Simulation summary

formula  symmetry  system  theory  remark  computed minimum direct energy gap [eV]  experiment
monoclinic CuF2  P2_1/c, monoclinic  -  OFR2  -  0.95  -
rock-salt CaTe  -  geometry from r2SCAN plus rVV10 nonlocal correlation  HSE06 with spin-orbit coupling  -  3.26  -
Ruddlesden-Popper Ba3Zr2S7  P4_2/mnm, tetragonal  geometry from r2SCAN plus rVV10 nonlocal correlation  PBE0  -  2.33  band gap 1.28 eV (single crystal, 295 K, photoluminescence peak)
HoNiSb  F-43m  on the r2SCAN structure  DD-r²SCANH  4f levels left out  1.52  -
orthorhombic Al2W3O12  -  -  HSE06+D3  D3 may have made this false  6.32  -
tetragonal Na3WO4Cl  P4/nmm, tetragonal  geometry: r2SCAN  G₀W₀@r²SCAN  -  7.73  -
orthorhombic Ba2HgS5  Pnma, orthorhombic  -  hybrid DFT (HSE06)  -  2.74  -
fluorite CdF2  -  -  DFT-PBE  -  3.46  smallest direct gap 8.4 eV
orthorhombic perovskite LaGaO3  -  geometry: r2SCAN  CAM-B3LYP  -  8.62  band gap 4.4 eV (orthorhombic perovskite)
pyrite-type ZnS2  -  geometry: r2SCAN  G₀W₀@PBE  -  2.89  -
monoclinic Sn2P2Se6  P2_1/c, monoclinic  -  B3LYP  it relaxed far from the starting structure  2.85  band gap 1.73 eV (single crystal)
tetragonal K2ZnSn2Se6  P4/ncc, tetragonal  geometry from r2SCAN plus rVV10 nonlocal correlation  G₀W₀@HSE06  -  3.31  -